First-principles data

HgSe in P42/mnm by r²SCAN+D3(BJ)-ATM -> average volume per atom 30.7 Å³/atom; vs lab value: HgSe (F-43m): volume 27.98 Å³/atom (diffraction)
Ta3In in P63/mmc by mBEEF -> density of states within about 0.2 eV of the Fermi energy 1.178 states/eV per atom
RbLiZrF6 in P312 by MS-PBEl -> ΔE_f -3.35 eV/atom
gamma′-GaSe in R-3m by HSE06+D3 -> calculated E_gap 1.76 eV; vs lab value: GaSe (phase not stated): band gap 1.95 eV (single crystal, 298 K, indirect)
SnTiGe2Te2 in P4mm, [001] axis strained uniaxially by -1.2% by DFT-PBEsol -> average volume per atom 21.8 Å³/atom
Mg2CdTeSe2 in P21 by hybrid DFT (HSE06) (remark: doubtful: it includes the strain energy of another functional's geometry) -> enthalpy of mixing ΔH_mix from the Cmc21 end members Mg2CdTe3 and Mg2CdSe3 12.21 meV/atom
CaMgZnAl in F-43m, under 6 GPa pressure by hybrid DFT (HSE06) -> lowest optical-branch frequency at the BZ center (negative for an imaginary mode) 138.8 cm^-1
Cd4Hg2STe5 in P3m1, +1% (0001) biaxial strain by PET-OMAD-S (machine-learned potential) -> average volume per atom 33.2 Å³/atom
KGaGeSe4 in I-4 by DFT-PBEsol -> average high-frequency dielectric constant 5.970, orientationally averaged refractive index in the long-wavelength limit 2.443, linear birefringence (e-ray index minus o-ray index) -0.075
1T-PdSe2, under 4 GPa pressure by r²SCAN+rVV10 -> calculated E_gap 0.00 eV; vs lab value: PdSe2 (layered pentagonal, Pbca) at ambient pressure: band gap 0.49 eV (300 K, photoconductor spectral response)
monoclinic Ga2O3, -1.5% (001) biaxial strain by DFT (r2SCAN) (remark: without LO-TO splitting) -> highest phonon wavenumber at q = 0 (without LO–TO splitting) 769 cm^-1; vs lab value: unstrained Ga2O3 (β, C2/m): highest zone-centre phonon 763 cm⁻¹ (298 K, Ag(10), highest Raman-active mode)
CuFeSb in P4/nmm by PBEsol+DMFT -> maximum long-time d-shell magnetic moment in the paramagnetic phase 1.902 μ_B, maximum equal-time d-shell moment 2.364 μ_B, quasiparticle mass enhancement 4.657
Ga2BrCl in Amm2 by PET-MAD-S 1.6+D3(BJ) (machine-learned potential) (remark: doubtful: it relaxed to a cell whose proportions differ from the given one's by over 8%) -> largest normal-mode wavenumber at the simulation cell's Brillouin-zone center 332.6 cm^-1
AgInSb in Fmmm by MACE-MPA-0 (machine-learned potential) -> ΔE_f 0.04 eV/atom
AuBO2 in Fmmm by hybrid DFT (HSE06) (remark: without LO-TO splitting) -> highest phonon wavenumber at q = 0 (without LO–TO splitting) 1228 cm^-1
Mg2AlNO2 in Cmc21 by PBE0 -> average volume per atom 11.4 Å³/atom
half-Heusler HfRhAs by DFT-PBEsol -> largest normal-mode wavenumber at the simulation cell's Brillouin-zone center 217.4 cm^-1
TiNbGe in Pmmn by PET-OMAD-S (machine-learned potential) -> average volume per atom 16.5 Å³/atom
Sc3AsS2 in Immm by DFT (LDA) (remark: doubtful: it includes the strain energy of another functional's geometry) -> ΔE_f -1.91 eV/atom
V2Pt in Fmmm by HISS -> density of states within about 0.2 eV of the Fermi energy 0.709 states/eV per atom, Fermi velocity averaged over the Fermi surface 4.793 10⁵ m/s
ClF in P21/c, at 4.5 GPa by rVV10 -> average volume per atom 15.3 Å³/atom
NaIO3 in Pmn21 by GW (G₀W₀@r²SCAN) -> extinction coefficient at 589 nm 0.000
Sb2S2Se in R-3m by mBJ -> calculated E_gap 0.99 eV; vs lab value: Sb2S2Se (alloy, Pnma): band gap 1.42 eV (film, optical transmission)
B2 RuAl in Pm-3m by optB88-vdW (remark: without LO-TO splitting) -> highest phonon wavenumber at q = 0 (without LO–TO splitting) 294 cm^-1
GePTe3 in R-3 by r²SCAN+D3(BJ) (remark: doubtful: it relaxed to a cell whose proportions differ from the given one's by over 8%) -> electron effective mass m* 0.33 m₀
InAl4Sb4P in Cm by DFT (LDA) (remark: doubtful: it includes the strain energy of another functional's geometry) -> ΔE_f -0.19 eV/atom
Y2Ge2O7 in P21/m by DFT (r2SCAN) -> low-frequency dielectric constant 10.1
hexagonal MgB2 by DFT-PBEsol -> ΔE_f -0.13 eV/atom; vs lab value: formation enthalpy -13.3 kcal/mol (298 K)
ScGaAlN3 in P3m1 by PET-MAD-S 1.6 (machine-learned potential) (remark: without LO-TO splitting) -> highest phonon wavenumber at q = 0 (without LO–TO splitting) 741 cm^-1
geikielite (MgTiO3) in R-3 by DFT (r2SCAN) -> low-frequency dielectric constant 17.9; vs lab value: static permittivity 16
Be6S5O in P31m, ε_biax = +1.6% in the (0001) plane, all other strains zero by DFT-PBEsol -> lowest optical-branch frequency at the BZ center (negative for an imaginary mode) 171.6 cm^-1, average high-frequency dielectric constant 5.293, orientationally averaged refractive index in the long-wavelength limit 2.301, linear birefringence (e-ray index minus o-ray index) 0.022
Cd5ZnS4Se2 in Pmm2 by DFT-PBEsol (remark: without LO-TO splitting) -> highest phonon wavenumber at q = 0 (without LO–TO splitting) 294 cm^-1